Computed values

formula & space group & system & theory & result & observed \\
\hline
CaPt6B2 & P6/mmm & - & r²SCAN & lattice constant a 5.561 Å; lattice constant c 5.486 Å; density 13.93 g/cm³; mean distance to the nearest neighbour 2.238 Å; shortest distance from Pt to its first shell of neighbours 2.133 Å; longest distance from Pt to its first shell of neighbours 2.133 Å & - \\
CdSiF$_6$ & R$\bar{3}$ & - & r²SCAN & lattice constant a 4.979 Å; lattice constant c 13.68 Å; density 4.318 g/cm³; mean distance to the nearest neighbour 1.765 Å & - \\
C$_6$Al$_2$Cl$_{10}$N$_2$S$_4$ & P$\bar{1}$ & at 3 GPa & HSE06+D3 & lattice constant a 6.580 Å; lattice constant b 6.935 Å; lattice constant c 11.22 Å; density 2.300 g/cm³; mean distance to the nearest neighbour 1.749 Å; shortest distance from Cl to its first shell of neighbours 1.676 Å & C6Al2Cl10N2S4 (P-1): a = 7.202, b = 7.229, c = 11.284 Å (293 K, X-ray diffraction, on the paper's own axes) \\
Tl2WBr6 & Fm-3m & -3% biaxial strain in the (111) plane & r²SCAN & lattice constant a 10.21 Å; density 6.704 g/cm³; mean distance to the nearest neighbour 2.739 Å; shortest distance from W to its first shell of neighbours 2.508 Å; longest distance from W to its first shell of neighbours 2.508 Å; strain normal to the (111) plane 2.089 % & - \\
Mg-Sc-Hf-Zr compound Mg$_4$Sc$_6$HfZr & I4/mmm & (001) biaxial strain, ε = +1% & r²SCAN & lattice constant a 4.658 Å; lattice constant c 26.19 Å; density 3.721 g/cm³; mean distance to the nearest neighbour 3.171 Å; shortest distance from Mg to its first shell of neighbours 3.180 Å; longest distance from Mg to its first shell of neighbours 3.294 Å & - \\
actinium cadmium bismuth oxide (AcCd$_2$BiO$_6$) & R3 & ordered R3 structure with 71% unlike-atom pairs & HSE & lattice constant a 5.835 Å; lattice constant c 15.50 Å; density 8.248 g/cm³; mean distance to the nearest neighbour 2.168 Å & - \\
orthorhombic BeSiN2 & Pna21 & -1.5% biaxial strain in the (001) plane & HSE & lattice constant a 4.887 Å; lattice constant b 5.642 Å; lattice constant c 4.681 Å; density 3.351 g/cm³; mean distance to the nearest neighbour 1.723 Å; shortest distance from Si to its first shell of neighbours 1.718 Å & BeSiN2 (Pna21): a = 2.869, c = 4.668 Å (mean value; basic cell, superstructure ignored, on the paper's own axes); unstrained BeSiN2 (Pna21): density 3.24 g/cm³ (298 K, X-ray) \\
α-Bi$_2$O$_3$ & P2$_1$/c & +1% strain applied along the [100] axis & r²SCAN & lattice constant a 5.939 Å; lattice constant b 8.127 Å; lattice constant c 7.499 Å; density 9.295 g/cm³; mean distance to the nearest neighbour 2.160 Å; shortest distance from Bi to its first shell of neighbours 2.134 Å & Bi2O3 (alpha, monoclinic, P21/c): a = 5.849, b = 8.164, c = 7.504 Å (300 K, synchrotron powder XRD, on the paper's own axes); unstrained Bi2O3 (α (bismite), P21/c): density 9.371 g/cm³ (X-ray) \\
Hf-Bi compound Hf$_5$Bi$_4$ & I4/m & - & r²SCAN & lattice constant a 11.06 Å; lattice constant c 3.851 Å; density 12.18 g/cm³; mean distance to the nearest neighbour 3.005 Å; shortest distance from Hf to its first shell of neighbours 2.988 Å; longest distance from Hf to its first shell of neighbours 3.851 Å & - \\
Mn-Fe-Co-Pt compound MnFe$_2$Co$_4$Pt$_2$ & P3m1 & (0001) biaxial strain, ε = -1% & GGA-PBEsol & lattice constant a 2.591 Å; lattice constant c 18.46 Å; density 12.27 g/cm³; mean distance to the nearest neighbour 2.468 Å; shortest distance from Fe to its first shell of neighbours 2.440 Å; longest distance from Fe to its first shell of neighbours 2.661 Å & - \\
Zr8C4O & P-4m2 & - & r²SCAN & lattice constant a 4.636 Å; lattice constant c 9.584 Å; density 6.399 g/cm³; mean distance to the nearest neighbour 2.278 Å & - \\
lanthanum gold oxide (LaAuO$_2$) & Pnnm & (010) biaxial strain, ε = +0.5% & HSE & lattice constant a 5.601 Å; lattice constant b 6.430 Å; lattice constant c 3.828 Å; density 8.862 g/cm³; mean distance to the nearest neighbour 2.116 Å; shortest distance from Au to its first shell of neighbours 2.000 Å & - \\
HfMn2As2 & I4/mmm & -1% biaxial strain in the (110) plane & r²SCAN & lattice constant a 3.997 Å; lattice constant c 9.161 Å; density 9.947 g/cm³; mean distance to the nearest neighbour 2.423 Å; shortest distance from Hf to its first shell of neighbours 3.040 Å; longest distance from Hf to its first shell of neighbours 3.365 Å & - \\
copper tungsten sulfide (CuWS$_4$) & P2/c & - & r²SCAN & lattice constant a 5.332 Å; lattice constant b 7.048 Å; lattice constant c 5.884 Å; density 5.643 g/cm³; mean distance to the nearest neighbour 2.292 Å; β of the conventional cell 91.37 ° & - \\
SrCaMg$_2$Zn$_2$Ge$_4$ & C222 & +1% strain applied along the [001] axis & r²SCAN & lattice constant a 6.136 Å; lattice constant b 11.09 Å; lattice constant c 6.223 Å; density 4.685 g/cm³; mean distance to the nearest neighbour 2.738 Å; shortest distance from Ca to its first shell of neighbours 3.319 Å & - \\
SnGe3 & R3m & at 1.5 GPa & r²SCAN & lattice constant a 4.147 Å; lattice constant c 40.67 Å; density 5.538 g/cm³; mean distance to the nearest neighbour 2.502 Å; shortest distance from Sn to its first shell of neighbours 2.576 Å; longest distance from Sn to its first shell of neighbours 2.633 Å & - \\
GaBP2 & P3m1 & - & r²SCAN & lattice constant a 3.508 Å; lattice constant c 11.84 Å; density 3.750 g/cm³; mean distance to the nearest neighbour 2.100 Å; shortest distance from Ga to its first shell of neighbours 2.246 Å; longest distance from Ga to its first shell of neighbours 2.345 Å & - \\
C$_{12}$O$_{12}$Ru$_4$S$_4$ & I$\bar{4}$3m & at 3 GPa & r²SCAN+rVV10 & lattice constant a 9.617 Å; density 3.244 g/cm³; mean distance to the nearest neighbour 1.398 Å; shortest distance from C to its first shell of neighbours 1.140 Å; longest distance from C to its first shell of neighbours 1.140 Å; change in volume -10.50 % & - \\
Ru-Rh-Ni-Ga compound Ru$_2$RhNi$_2$Ga$_5$ & R$\bar{3}$m & -0.5% strain applied along the [0001] axis & r²SCAN & lattice constant a 4.183 Å; lattice constant c 25.59 Å; density 9.902 g/cm³; mean distance to the nearest neighbour 2.509 Å; shortest distance from Ga to its first shell of neighbours 2.475 Å; longest distance from Ga to its first shell of neighbours 2.989 Å & - \\
magnesium ruthenium cobalt carbide (MgRuCo$_2$C) & P4/mmm & (001) biaxial strain, ε = +1.5% & GGA-PBEsol & lattice constant a 3.832 Å; lattice constant c 3.949 Å; density 7.311 g/cm³; mean distance to the nearest neighbour 2.086 Å; shortest distance from Ru to its first shell of neighbours 1.975 Å; longest distance from Ru to its first shell of neighbours 1.975 Å & - \\
Fe4IrAl5 & P4/mmm & - & GGA-PBEsol & lattice constant a 2.883 Å; lattice constant c 14.31 Å; density 7.683 g/cm³; mean distance to the nearest neighbour 2.479 Å; shortest distance from Al to its first shell of neighbours 2.462 Å; longest distance from Al to its first shell of neighbours 3.149 Å & - \\
V$_2$CAs$_2$ & R$\bar{3}$m & (0001) biaxial strain, ε = -0.75% & r²SCAN+D3(BJ) & lattice constant a 2.947 Å; lattice constant c 28.79 Å; density 6.070 g/cm³; mean distance to the nearest neighbour 2.248 Å; shortest distance from As to its first shell of neighbours 2.580 Å; longest distance from As to its first shell of neighbours 2.580 Å & - \\
Ag-Cu compound Ag$_5$Cu$_3$ & P4/mmm & - & r²SCAN & lattice constant a 2.872 Å; lattice constant c 14.68 Å; density 10.01 g/cm³; mean distance to the nearest neighbour 2.674 Å & - \\
magnesium boride (MgB$_4$) & Pnma & (001) biaxial strain, ε = +3.6% & HSE & lattice constant a 5.646 Å; lattice constant b 4.531 Å; lattice constant c 7.222 Å; density 2.428 g/cm³; mean distance to the nearest neighbour 1.864 Å; shortest distance from Mg to its first shell of neighbours 2.352 Å & MgB4 (Pnma): a = 5.464, b = 4.428, c = 7.472 Å (diffraction, on the paper's own axes); unstrained MgB4 (Pnma): density 2.495 g/cm³ (pycnometry) \\